Computed values

According to HSE06@PBE, CdZnS2 (P-6m2) (started as P-6m2) has a calculated band gap of 1.61 eV.
At the PBE0@PBE level, monoclinic GaAl5N6 (Pm) shows a calculated band gap of 5.12 eV.
According to r2SCAN meta-GGA, In6P5As (C222) has a calculated band gap of 0.87 eV.
According to HSE06@PBE, rhombohedral Sr3MgPtO6 (R-3c) (-1.6% uniaxial strain along [1-100]) has a calculated band gap of 4.59 eV.
According to GFN1-xTB (tight binding), cubic Si7C (P-43m) (+2% uniaxial strain along [001]) has a calculated band gap of 0.00 eV.
According to HSE06 hybrid DFT, CuAlCl4 (P-42c) (+1% uniaxial strain along [001]) has a calculated band gap of 4.53 eV. In the lab, unstrained CuAlCl4 (P-42c) shows an optical gap of 4.39 eV (powder, diffuse reflectance).
According to PW91, BiP3Se2Te4 (Imm2) (at 4 GPa) has a calculated band gap of 0.00 eV.
According to WC, trigonal ordered AsGa0.5Al0.5N2 (P3m1) (on the lattice of In2GaAlN4) has a calculated band gap of 0.00 eV.
At the DFT (PBE) level, tetragonal Ga5N4As (I-4m2) shows a calculated band gap of 0.00 eV.
According to AM05, tetragonal Mn2PdZn (P4/mmm) (+2.4% biaxial strain in the (001) plane) (remark: not the ground state) has a calculated band gap of 0.00 eV.
According to PW91, orthorhombic tridymite (SiO2) (C2221) has a calculated band gap of 5.63 eV. Experimentally, SiO2 (phase not stated) has a band gap of 9.0 eV (300 K).
According to PBE0, monoclinic lanthanum tantalate (P2/c) (+0.5% uniaxial strain along [001]) has a calculated band gap of 6.28 eV.